First-principles data

Within HISS, Bi2Sc2STe5 (R3m) is found to have a theoretical electronic band gap of 1.17 eV. BaHBrCl (Pm) was studied in r²SCAN, where its average Br nearest-neighbor distance equals 3.047 Å and its average Cl nearest-neighbor distance equals 3.006 Å. Mn2FeCoAl8 (I4/mmm) was studied in SOGGA, where its magnetization M equals 0.22 Bohr magnetons per atom. SiO2 (C2) (-0.75% [100] uniaxial strain) was studied in PBEsol, where its E_strain equals 0.173 meV per atom and its uniaxial tensile stress (negative in compression) equals -0.424 GPa. Within PBEsol+D3, Ba2La4S7O (R3m) (remark: doubtful: it includes the strain energy of another functional's geometry) is found to have a formation energy from the elements of -2.32 eV atom⁻¹. Within r²SCAN, As2Te5 (Fdd2) (remark: doubtful: it relaxed to a cell whose proportions differ from the given one's by over 8%) is found to have a V/N of 43.6 Å³ per atom. Within HSE06, L12 Ni3Sn (Pm-3m) (+1.6% uniaxial strain along [001]) is found to have a V/N of 12.6 Å³ per atom. When unstrained Ni3Sn (Pm-3m) is measured, the volume is 13.03 Å³/atom (diffraction). Within PBEsol, Pb2Se3S (Fmm2) is found to have a unit-cell parameter a of 7.658 Å, a unit cell dimension b of 8.904 Å, a cell length c of 8.930 Å, a density of 7.454 g cm⁻³ and a mean NN distance of 2.577 Å.